Task: estimate the DFT-LDA result for wurtzite CdSe in P63mc (remark: without LO-TO splitting).
Answer: ω$_{max}$(Γ) 201 cm^-1

Q: What does DFT (r2SCAN) give for Al$_3$GaO$_6$ (aluminum gallium oxide) in Cm, no. 8 ((010)-plane biaxial strain: -4.5%, cell clamped out of plane)?
A: The electron effective mass m* is 0.39 m0.

Task: estimate the DFT (PBEsol) result for the Ir-Co-Al compound IrCoAl$_4$ in P4/mmm, no. 123.
Answer: DOS within ~0.2 eV of E$_F$ 0.383 states/eV per atom

As measured, Te (P3121) has a volume of 33.77 Å³/atom (diffraction).
Task: estimate the PBEsol+D3 result for trigonal Te in P3$_1$21, no. 152.
Answer: volume per atom 31.6 Å³/atom

Q: What does WC give for the Zn-Ni-Bi compound ZnNiBi$_2$ in P-3m1, no. 164?
A: The DOS within ~0.2 eV of E$_F$ is 0.460 states/eV per atom and the average v$_F$ is 6.220 10⁵ m/s.

Task: estimate the DFT (PBE) result for ScCu3In2O6 in C2/m (-2.25% uniaxial strain along [100]).
Answer: total energy per atom referenced to zero strain 3.993 meV/atom and uniaxial stress (+ tensile, − compressive) -3.922 GPa

Q: What does DFT (r2SCAN) give for InGa2AlO6 in Cm (+3% uniaxial strain along [010], other dimensions held)?
A: The electron effective mass m* is 0.27 m0.

As measured, CoFe (Pm-3m) has a saturation moment per atom of 2.4 μB (nearly complete atomic order).
Q: What does revTPSS give for B2 CoFe?
A: The magnetic moment is 2.28 μ_B/atom.